Simulation summary

Al4CuNi (space group P4/mmm) / GGA-PBE / density of states within about 0.2 eV of the Fermi level: 0.344 states/eV per atom
RuSc (space group Pm-3m), in the ScPt lattice / CHGNet 0.3.0 (machine-learned potential) / shear modulus (Hill average): 15.73 GPa / Young's modulus (Hill average): 44.89 GPa / elastic constant C11: 129.4 GPa / elastic constant C12: 89.02 GPa / elastic constant C44: 13.30 GPa / Poisson's ratio (Hill average): 0.427; vs experiment: unstrained RuSc (B2, Pm-3m): Young's modulus 155 GPa
O3Se3TeW (space group Cmm2), under 1 GPa / DFT-LDA / volume: 24 Å³ per atom
Al2BiO6Sc (space group R3), uniaxial strain ∥ [1-100]: -1.6% / GGA-PBE / calculated smallest direct gap: 3.105 eV
WTi3S3Se5 (space group Pm), +1.5% biaxial strain in the (001) plane / PBE+D3(BJ) / lattice constant a: 5.914 Å / lattice constant b: 3.386 Å / lattice constant c: 12.04 Å / density: 5.638 g/cm³ / mean distance to the nearest neighbour: 2.467 Å / shortest distance from S to its first shell of neighbours: 2.399 Å
CGe4Si4Ta (space group Imm2) / GGA-PBE / density of states within about 0.2 eV of the Fermi level: 0.402 states/eV per atom
beta-N4Si3, initial space group P63/m / r²SCAN / calculated band gap: 4.9 eV; vs experiment: N4Si3 (γ, spinel, Fd-3m): band gap 5.05 eV
Co2PdRuSi8 (space group P4/mmm), under 8 GPa / PET-OMAD-S (machine-learned potential) / volume: 13 Å³ per atom
Cd2SeTe (space group P-4m2) / MACE-MPA-0 (machine-learned potential) / volume: 33 Å³ per atom
Co7Ni (space group Pmm2), (001) in-plane biaxial strain of -1.5% / WC / magnetic moment: 1.5 μB per atom
Li3SbO4 (space group I4/mmm), +0.8% biaxial strain in the (001) plane / PET-OMAD-S (machine-learned potential) / volume: 9 Å³ per atom; vs experiment: unstrained Li3SbO4 (P2/c): volume 9.49 Å³/atom (293 K, diffraction)
CsCl-type AlRu / r2SCAN+rVV10 / density of states within about 0.2 eV of the Fermi level: 0.755 states/eV per atom / mean Fermi velocity: 5.826 10⁵ m/s
Cu2S4TiZn (space group I-42m) / GGA-PBEsol / volume: 18 Å³ per atom
InCl3, sheet / GGA-PBEsol / electron affinity: 4.2 eV
Ta4WC5 (space group R-3m) / LAK / density of states within about 0.2 eV of the Fermi level: 0.374 states/eV per atom
BrClPd (space group Cc) / rev-vdW-DF2 / volume: 25 Å³ per atom
N6Nb5V (space group P-6m2), (11-20) in-plane biaxial strain of -1% / WC / calculated band gap: 0.0 eV
AsCu2PSn (space group P4mm) / GGA-PBE / volume: 20 Å³ per atom
KVSe2 (space group R3m) / rSCAN (remark: doubtful: it includes the strain energy of another functional's geometry) / formation energy: -1.1 eV per atom
MgGeN2 (space group R3m) / GGA-PBEsol (remark: doubtful) / shortest distance from Ge to its first shell of neighbours: 1.774 Å / longest distance from Ge to its first shell of neighbours: 1.774 Å
Sb2SnTe4, two-dimensional structure / HSE03 / calculated smallest direct gap: 0.866 eV
H3MnNa (space group Pm-3m) / MS2 (remark: not the ground state) / largest spin moment on one atom: 3.981 μB
AlC3Ta4 MAX phase, (0001) in-plane biaxial strain of -1.2% / r²SCAN / lattice constant a: 3.087 Å / lattice constant c: 24.37 Å / density: 12.99 g/cm³ / mean distance to the nearest neighbour: 2.266 Å / shortest distance from Ta to its first shell of neighbours: 2.156 Å / longest distance from Ta to its first shell of neighbours: 2.231 Å; vs experiment: unstrained AlC3Ta4 (MAX phase, P63/mmc): a = 3.08, c = 23.7 Å; unstrained AlC3Ta4 (β, 413 MAX phase, P63/mmc): density 13.2 g/cm³
BiSbTe3, two-dimensional structure / HSE (remark: doubtful) / ionization energy: 5.4 eV